DFT results

When AgGa2Al5 (Fmmm) is calculated with PBEsol (remark: without LO-TO splitting), the highest phonon wavenumber at q = 0 (without LO–TO splitting) is 318 1/cm.

When InAl3Sb4 (R3m) is calculated with r²SCAN (remark: without LO-TO splitting), the highest phonon wavenumber at q = 0 (without LO–TO splitting) is 326 1/cm.

We ran PET-OMAD-S (machine-learned potential) on CdHgZn2S4 (I-4) (with the lattice vectors of CdHgZn2Se4) (remark: without LO-TO splitting) and found that its highest phonon wavenumber at q = 0 (without LO–TO splitting) is 250 1/cm.

We ran PBEsol on ZrMo2O8 (C2/c) (+2% uniaxial strain along [100]) (remark: without LO-TO splitting) and found that its highest phonon wavenumber at q = 0 (without LO–TO splitting) is 998 1/cm.

We ran HISS on Ti4IrAu (P4/mmm) (remark: without LO-TO splitting) and found that its highest phonon wavenumber at q = 0 (without LO–TO splitting) is 380 1/cm.

We ran MACE-MPA-0 (machine-learned potential) on MnIr5 (Cmmm) (remark: without LO-TO splitting) and found that its highest phonon wavenumber at q = 0 (without LO–TO splitting) is 205 1/cm.

When Cd4HgSe5 (R3m) (at 2 GPa) is calculated with PBEsol (remark: without LO-TO splitting), the highest phonon wavenumber at q = 0 (without LO–TO splitting) is 203 1/cm.

We ran PBEsol on tetragonal PbTiO3 (P4mm) (+3% shear strain between [110] and [001]) (remark: doubtful: it relaxed to a cell whose proportions differ from the given one's by over 8%; without LO-TO splitting) and found that its highest phonon wavenumber at q = 0 (without LO–TO splitting) is 678 1/cm. Experimentally, unstrained PbTiO3 (tetragonal perovskite, P4mm) has a highest zone-centre phonon of 626.8 cm⁻¹ (ceramic, 300 K, unpolarised Raman).